First-principles data

r2SCAN predicts that Ga3Au5Ba [Cmcm] has a DOS(EF) (with SOC) of 0.34 per eV per atom.
r2SCAN gives beta-stannous sulfide [Cmcm] a non-SOC r2SCAN band gap of 0.33 eV. As measured, SnS (orthorhombic layered, Pnma) has a band gap of 1.15 eV (80 K, optical absorption).